Calculated properties

compound  symmetry  functional  result  observed
Ni4Pd5Cu  P4/mmm  r2SCAN  interband ε2 (0.5 eV) 76; interband ε2 (0.75 eV) 42; interband ε2 (1 eV) 35; interband ε2 (1.25 eV) 34; interband ε2 (1.5 eV) 29; interband ε2 (2 eV) 17  -
La<sub>3</sub>(SeO<sub>3</sub>)<sub>4</sub>F  P6<sub>3</sub>mc, no. 186  r2SCAN  electron effective mass 2.40 electron masses  -
CaHfPd<sub>2</sub>  P4/mmm, no. 123  r2SCAN  elastic constant (C11) 150 GPa; elastic constant (C12) 72.4 GPa; elastic constant (C13) 54.7 GPa; elastic constant (C33) 131 GPa; elastic constant (C44) 28.0 GPa; elastic constant (C66) 43.9 GPa  -
Sr2PtAu  Amm2  r2SCAN  electrons per atom (filled shells, Pt 5d) 9.5; band centre from the Fermi level (filled shells, Pt 5d) -2.50 eV; electrons per atom (filled shells, Au 5d) 9.8; band centre from the Fermi level (filled shells, Au 5d) -4.87 eV  -
Ti4Mo3Rh  Pmmm  r2SCAN  mean Bader charge (Ti) 1.17 e; mean Bader charge (Mo) -1.02 e; mean Bader charge (Rh) -1.63 e  -
La<sub>2</sub>MgRh<sub>4</sub>Ga<sub>3</sub>  P-4m2, no. 115  r2SCAN  interband ε2 (3 eV) 13; interband ε2 (5 eV) 5.4  -
Ca<sub>3</sub>Au<sub>8</sub>In  R3m, no. 160  r2SCAN  field gradient Vzz (In) 1.37 ×10²¹ V/m²; field gradient's asymmetry (In) 0.00; quadrupole coupling size (In) 25.6 MHz; highest NQR line (In) 4.26 MHz  -
ordered LaGa<sub>0.5</sub>Al<sub>0.5</sub>  Amm2, no. 38  r2SCAN  states at the Fermi level 0.70 per eV per atom  -
TlCrO3  Pnma  HSE06  sizes of the largest moments within atomic spheres (Cr) 2.45 μB  ordered moment 2.46 μB (for Cr, at 1.5 K, by neutron diffraction, on a polycrystal)
NaCaAlCl<sub>6</sub>  P312, no. 149  r2SCAN + SOC  valence spin splitting 5 meV; conduction spin splitting 0.00 meV  -
Ni2RhCu  P4/mmm  r2SCAN  volume 11.7 Å³ per atom  -
Hf<sub>3</sub>NbC<sub>2</sub>As<sub>2</sub>  P3m1, no. 156  r2SCAN  band centre from the Fermi level (filled shells, As 4s) -11.23 eV; electrons per atom (filled shells, As 4p) 3.7; band centre from the Fermi level (filled shells, As 4p) -3.21 eV  -
Cs<sub>2</sub>LiInBi<sub>2</sub>  Ibam, no. 72  r2SCAN+rVV10  bulk over shear modulus 2.12; longitudinal sound speed 2.18 km/s; transverse sound speed 1.17 km/s; mean sound speed 1.31 km/s; Debye temperature 116 K; minimum lattice thermal conductivity 0.22 W/(m K)  -
CaSnVF<sub>6</sub>  P-31c, no. 163  r2SCAN+U shifted to the HSE06 gap  onset of direct absorption at 1 per μm 3.27 eV; calculated onset above band gap 0.40 eV; onset of direct absorption at 10 per μm 5.85 eV; direct absorption at 589 nm 0.00 per μm; efficiency of an ideal solar cell 0.5 μm thick by direct absorption 2.7 %  -
Nb<sub>5</sub>Cr<sub>4</sub>Fe  P4/mmm, no. 123  r2SCAN  volume 14.8 Å³ per atom  -
Ta<sub>6</sub>NbAl  Pm-3, no. 200  r2SCAN  absorption of a small sphere in water (400 to 700 nm) 13 μm²/μm³; absorption of a small sphere in water (700 to 1350 nm) 3.1 μm²/μm³  -